DFT results

tetragonal Ag3PS4 (space group I-42m) | HISS | calculated E_gap: 2.71 eV [experiment: Ag3PS4 (Pmn21): band gap 2.43 eV (powder, diffuse reflectance)]
orthorhombic InSc5N6 (space group Pmmm) | GGA-PBEsol (remark: doubtful) | me*: 0.24 m0
In2Sc3P2N3 (space group C2/m) | HSE (remark: doubtful: it includes the strain energy of another functional's geometry) | ΔE_mix vs. C2/m In2Sc3N5 and C2/m In2Sc3P5: 235.4 meV/atom
InPO4 (space group I-4) | N12 | energy relative to the I41/amd phase: -0.180 meV/atom
Heusler Ru2MnGa (space group Fm-3m) | r²SCAN (remark: not the ground state) | magnetic moment per atom: 0.55 Bohr magnetons per atom
NiCo4Pd (space group P2/m) | r²SCAN | magnetic moment per atom: 1.40 Bohr magnetons per atom
Ra2SO (space group Imm2) | r²SCAN | S–neighbour distance averaged over the 6 closest atoms: 3.252 Å
Zn2Hg2SSe2Te (space group Pmm2) | r²SCAN+D3(BJ)-ATM | calculated E_gap: 0.33 eV
tetragonal W3Ti (space group P4/mmm) | HSE | ΔEf: 0.01 eV atom⁻¹
tetragonal Al4Hf2La (space group I4/mmm) | GGA-PBEsol | mean atomic volume: 20.5 Å³ per atom
NaLiV2S4 (space group P-3m1), on the lattice of NaLiTa2S4 | HSE | nearest-neighbor distance averaged over all atoms: 2.495 Å | average distance from the V site to its 6 nearest neighbors: 2.409 Å
tetragonal Ni2NbCd (space group P4/mmm), using the CdNbPt2 cell parameters | vdW-DF-C09 | density of states N(E) averaged over approximately EF ± 0.2 eV: 0.782 states/eV per atom
trigonal Mg3HgSe3Te (space group P3m1) | r²SCAN | minimum optical phonon frequency ω_min at the Γ point (imaginary modes negative): 23.93 cm-1
carobbiite (KF), ε_biax = +0.8% in the (111) plane | SCAN | strain energy per atom: 0.234 meV/atom | average in-plane stress (σxx + σyy)/2 (tensile > 0): 0.407 GPa
tetragonal AlNi7 (space group I4/mmm), ε_biax = -1.5% in the (100) plane | MS-B86bl | calculated E_gap: 0.00 eV
Hg6ZnS2Se5 (space group R3m), +1.12% shear strain between [0001] and [1-100] | PET-MAD-S 1.6 (machine-learned potential) | minimum optical phonon frequency ω_min at the Γ point (imaginary modes negative): 13.79 cm-1